We ran optB88-vdW on face-centered cubic palladium and found that its density of states within about 0.2 eV of the Fermi level is 2.233 states/eV per atom, its mean Fermi velocity is 2.756 10⁵ m/s, its shear modulus (Hill average) is 46.72 GPa, its Young's modulus (Hill average) is 128.4 GPa, its elastic constant C11 is 203.5 GPa and its elastic constant C12 is 154.4 GPa. As measured, it has a shear modulus of 44.1 GPa (polycrystal, 293 K), a Young's modulus of 123 GPa (polycrystal, conventional grain size), a C11 of 227.1 GPa (single crystal, 300 K) and a C12 of 176 GPa (fcc, 298 K).
When BaPb3 (Pm-3m) is calculated with DFT (PBEsol), the density of states within about 0.4 eV of the Fermi level is 0.451 states/eV per atom.